First-principles data

BaMgVF6 in P-31m / r²SCAN+U / energy of formation -3.7 eV per atom
tetragonal FePd2Be3 in P4/mmm, tetragonal / DFT-r2SCAN / largest atomic moment 1.43 μB / magnetisation 0.20 T
rhombohedral GaSnTe in R-3m, rhombohedral / r²SCAN+rVV10 / net moment 0.0 μB per atom
tetragonal LaMn2Al2B in P4/mmm, tetragonal / DFT-r2SCAN / energy of formation -0.3 eV per atom
tetragonal FeCoPt2 in P4/mmm, tetragonal / r²SCAN with spin-orbit coupling in second variation / orbital moment of the most magnetic atom in r2SCAN 0.059 μB
monoclinic CeScCdH7 in C2/m, monoclinic / r²SCAN+rVV10 / energy of formation -0.4 eV per atom
orthorhombic Y2Rh3AuHg2 (010) surface in Pmmm, orthorhombic / r²SCAN+rVV10 / surface energy 1.6 J/m²
C15 CaNi2 in Fd-3m, cubic / DFT-r2SCAN / calculated band gap 0.0 eV [measured: band gap 0 eV (a metal, no gap)]
orthorhombic Ti2O3(SO4) in Cccm, orthorhombic / r²SCAN+rVV10 / net moment 0.0 μB per atom
triclinic Bi2WO7 in P-1, triclinic / r²SCAN+rVV10 / largest atomic moment 0.53 μB / magnetisation 0.00 T / lead of parallel spins over the best other order -11 meV per magnetic atom
ScCrSi in P4/nmm / DFT-r2SCAN / shear modulus 65 GPa / Young's modulus 159 GPa
hexagonal Mo2N3 in P6_3/mmc, hexagonal / DFT-r2SCAN / energy of formation -0.2 eV per atom
tetragonal Fe5Ga2Al in I4/mmm, tetragonal / PBEsol+DMFT at 600 K with a fixed double counting, paramagnetic / paramagnet's gap by DMFT 0.0 eV / largest instantaneous local moment along one axis by DMFT 2.58 μB / paramagnet's largest lasting local moment along one axis by DMFT 2.27 μB
Fe2CO2F6 in Ima2 / r²SCAN+rVV10 / net moment 0.0 μB per atom
tetragonal LaCrCoSi2 (001) surface in P4/nmm, tetragonal / DFT-r2SCAN / surface energy 1.4 J/m²
orthorhombic Hf3N4 in Cmcm, orthorhombic / DFT-r2SCAN / volume 12 Å³ per atom [measured: Hf3N4 (I-43d): volume 10.75 Å³/atom (diffraction)]
Zr3Mo2Co2Si2 in P21/m / DFT-r2SCAN / calculated band gap 0.0 eV
cubic TiW7 (110) surface in Im-3m, cubic / DFT-r2SCAN / surface energy 3.4 J/m²
FeS in C2/c / DFT-r2SCAN / largest atomic moment 3.23 μB / magnetisation 0.00 T / lead of parallel spins over the best other order -187 meV per magnetic atom [measured: FeS (hexagonal): ordered moment 4 μB (for Fe, neutron diffraction)]
tetragonal Mo3Mn2Ru4Zn2Al in I4/mmm, tetragonal, double counting: fixed, bands: pbesol, kelvin: 600 / PBEsol+DMFT at 600 K with a fixed double counting, paramagnetic / paramagnet's gap by DMFT 0.0 eV / mass enhancement by DMFT 1.64 / electronic heat capacity coefficient γ by DMFT, per formula unit 26.3 mJ/(mol K²) / paramagnet's largest lasting local moment along one axis by DMFT 0.87 μB / largest instantaneous local moment along one axis by DMFT 2.26 μB
orthorhombic CoSbO2(PO4) in Fddd, orthorhombic / r²SCAN+U+rVV10 / largest atomic moment 2.56 μB / magnetisation 0.00 T / lead of parallel spins over the best other order -3 meV per magnetic atom
trigonal ZnScO in P3, trigonal / DFT-r2SCAN (remark: the magnetic order is undecided) / net moment 0.0 μB per atom
tetragonal K2Nd2OTe2 in I4/mmm, tetragonal / DFT-r2SCAN (remark: 4f moments left out; the magnetic order is undecided) / net moment 0.1 μB per atom
orthorhombic TlFeTe2 in Fdd2, orthorhombic, transition: Néel / HSE06 fit to orders / mean-field Néel temperature by the fit to orders in HSE06 1690 K / Curie-Weiss temperature by the fit to orders in HSE06 -862 K / magnon bandwidth by the fit to orders in HSE06 308 meV / magnon speed by the fit to orders in HSE06 91.8 km/s